formula  space group  experimental value  method  remark  result
Gd4GaSbS9  Aea2  band gap = 2.41 eV (orthorhombic)  r2SCAN+rVV10  -  calculated minimum direct band gap 2.54 eV
InBr  Cmcm  static permittivity = 34.7  r2SCAN+D4  -  static relative permittivity 49.9
VCl3  R-3  volume = 22.62 Å³/atom (diffraction)  RPBE  it relaxed far from the starting structure  mean atomic volume 31.5 Å3/atom
CsSmGeSe4  P212121  a = 6.707, b = 7.067, c = 18.334 Å (298 K, diffraction, on the paper's own axes)  LDA  -  a-axis length 6.604 Å; unit-cell edge length b 6.929 Å; unit cell dimension c 17.846 Å
2H-MoSe2  P63/mmc  -  PBE+D3  -  mean atomic volume 19.7 Å3/atom
bismuthinite (Bi2S3)  Pnma  bulk modulus = 36.6 GPa  rev-vdW-DF2  -  bulk modulus B 37 GPa
CdTe  -  bulk modulus = 42 GPa (zincblende, powder, high-pressure XRD)  r2SCAN+rVV10, Reuss's bound at 300 K  -  bulk modulus B 42 GPa
NaCl  -  formation enthalpy = -411.15 kJ/mol (halite, 298 K)  HSE  -  E_f -1.94 eV/atom